DFT results

Within TASK, chalcopyrite copper aluminum diselenide is found to have a calculated band gap of 2.07 eV. Measurements on it find a band gap of 2.67 eV (295 K).

Within HSE06@PBE, W₂Se₃Te in P3m1, no. 156 is found to have a calculated band gap of 1.15 eV.

Within PBEsol, LuAl3O6 in R3 is found to have a calculated band gap of 4.95 eV.

Within r²SCAN, Ge2ZrHfO6 in Pmm2 is found to have a calculated band gap of 1.67 eV.

the ruthenium cobalt silicide RuCoSi₂ in P4/mmm, no. 123 (+3% biaxial strain in the (001) plane, other dimensions held) was studied in PBEsol, where its calculated band gap equals 0.00 eV.

Within PBEsol, the indium scandium aluminum nitride InSc₃Al₂N₆ in Cm, no. 8 (on the lattice of InGa3Al2N6) is found to have a calculated band gap of 2.92 eV.

rammelsbergite (nickel diarsenide) was studied in LAK, where its calculated band gap equals 0.00 eV. Experiment gives it a band gap of 0.05 eV (β, rammelsbergite, marcasite type, ceramic, approximate thermal gap from 400-500 K data, sintered sample, resistivity versus temperature).

Within PBEsol, Cs3AlO3 in P21/c (+1.5% shear strain between [100] and [010]) is found to have a calculated band gap of 2.51 eV.

hexagonal yttrium orthoaluminate (+4.5% biaxial strain in the (11-20) plane, other dimensions held) was studied in PBE0@PBE, where its calculated band gap equals 5.40 eV.

SiPCl in P1 (-1.6% uniaxial strain along [001]) was studied in r²SCAN+D3(BJ), where its calculated band gap equals 0.93 eV.

Within PBE, InB₄As₅ in R3m, no. 160 is found to have a calculated band gap of 0.00 eV.

Within AM05, Ag₃PS₃ in R3c, no. 161 is found to have a calculated band gap of 1.20 eV.

BaNa₂NBr in P4/mmm, no. 123 (+3% biaxial strain in the (110) plane) was studied in SCAN, where its calculated band gap equals 0.00 eV.

Lu2YSc3O9 in P3m1 (+3% biaxial strain in the (0001) plane, other dimensions held) was studied in HSE06, where its calculated band gap equals 4.92 eV.

Cd₃SeTe₂ in P3m1, no. 156 was studied in HSE06, where its calculated band gap equals 1.18 eV.

Within HSE06@PBE, W₂S₃Se in Cm, no. 8 is found to have a calculated band gap of 1.31 eV.

Within LDA, the rubidium sodium magnesium fluoride RbNaMg₂F₆ in P4/mmm, no. 123 is found to have a calculated band gap of 6.36 eV.

ScAlO3 in R3c (-1% uniaxial strain along [1-100]) was studied in r²SCAN, where its calculated band gap equals 5.30 eV.

A nanosheet of SnSSe was studied in r²SCAN, where its calculated band gap equals 1.30 eV.

the tantalum niobium tungsten sulfide TaNbW₂S₈ in P1, no. 1 (-3% biaxial strain in the (100) plane, other dimensions held) was studied in vdW-DF2, where its calculated band gap equals 0.00 eV.

Within vdW-DF-C09, the tin copper oxide Sn₇CuO₈ in Cm, no. 8 is found to have a calculated band gap of 0.00 eV.

potassium iodide (KI) in P6₃/mmc, no. 194 (at 3 GPa) was studied in GW (G0W0 from PBE), where its calculated band gap equals 6.08 eV. Experiment gives KI (rocksalt, Fm-3m) at ambient pressure a band gap of 6.0 eV.

the tin cobalt tantalum oxide Sn₂CoTaO₆ in Fm-3m, no. 225 was studied in PBEsol, where its calculated band gap equals 0.57 eV.

the hafnium tin oxide HfSn₃O₈ in P2/m, no. 10 (+2.4% biaxial strain in the (001) plane) was studied in GLLB-SC, where its calculated band gap equals 3.59 eV.